Task: estimate the HSEsol result for the (110) surface of Rb2VF2Cl4 (space group C2/m) (5.6 Å film).
Answer: largest spin moment on one atom 0.813 μB

Task: estimate the r2SCAN meta-GGA result for chalcopyrite ZnSnN2 (space group I-42d).
Answer: volume 13 Å³/atom

Task: estimate the r2SCAN+SOC result for Al on the Si site in Pd5SnSi (space group P4/mmm) (1 out of 4).
Answer: density of states within about 0.4 eV of the Fermi level 0.220 states/eV per atom

Q: What does SOGGA give for the (11-20) surface of Ta4AuSiC2 (space group P-6m2) (6.3 Å film) (remark: doubtful: it includes the strain energy of another functional's geometry)?
A: The surface energy is 2.9 J/m2.

Q: What does WC give for a neutral Cd vacancy in CdZnS2 (space group P-4m2) (cell size N_atoms = 32) (remark: doubtful)?
A: The net spin moment of the cell is 0.437 μB and the largest spin moment on one atom is 0.065 μB.

Q: What does r2SCAN meta-GGA give for neutral O at an interstitial site in FeCo3 (space group I4/mmm) (supercell of 32 atoms, under cobalt-rich conditions)?
A: The defect formation energy is -0.4 eV.

Task: estimate the r2SCAN meta-GGA result for As on the Se site (site 6 of 7) in W3MoSSe7 (space group Pm) (1 out of 14) (remark: doubtful: it includes the strain energy of another functional's geometry).
Answer: substitution energy 1.6 eV

Task: estimate the MS0 result for O on the F site (6-fold site) in Rb3NiF7 (space group P4/mbm) (1 out of 28) (remark: doubtful: differences from other cells or methods may come from unequal k-meshes, smearings or other settings).
Answer: largest spin moment on one atom 0.887 μB

Task: estimate the GGA-PBEsol result for a (100)-oriented alpha-V2O5 surface (space group Pmmn) (3.5 Å thick film).
Answer: ionization energy 7.7 eV

Q: What does PET-OMat-S (machine-learned potential) give for Au substituting for Pd in CoPdZn6 (space group P4/mmm) (1 in 4)?
A: The substitution energy is 0.9 eV.

Q: What does r2SCANh give for SiGe (space group Pmma)?
A: The theoretical widest gap near the Fermi level is 1.039 eV and the theoretical gap between filled and empty levels is 1.039 eV.
Experimentally, Si0.5Ge0.5 (alloy, amorphous) has an optical gap of 1.43 eV (film, hydrogenated a-Si,Ge:H, about 50 at.% Ge, magnetron sputtered, Tauc plot).

Q: What does HSE06 hybrid DFT give for Ta2W3Si10 (space group C2/m) (remark: doubtful: it includes the strain energy of another functional's geometry)?
A: The energy of formation is -0.4 eV/atom.

Task: estimate the HSE06 hybrid DFT result for a (100)-oriented LiCl2 surface (space group P-1) (7.0 Å thick film).
Answer: ionization energy 8.2 eV

Task: estimate the r2SCAN meta-GGA result for Cl on the C site (site 1 of 2) in 4H-SiC (1 out of 16).
Answer: theoretical widest gap near the Fermi level 1.516 eV and theoretical gap between filled and empty levels 0.000 eV
As measured, undoped SiC (4H, P63mc) has a band gap of 3.2 eV (scanning tunnelling spectroscopy).

Task: estimate the GGA-PBEsol result for the (100) surface of BaIn2Ir4Sn4 (space group I-42m) (10.6 Å film).
Answer: surface energy 1.7 J/m2

Task: estimate the r2SCAN+rVV10 result for a neutral Nb vacancy (8-fold site) in Ta3Nb4Fe (space group P4/mmm) (cell size N_atoms = 32) (remark: doubtful).
Answer: net spin moment of the cell 3.058 μB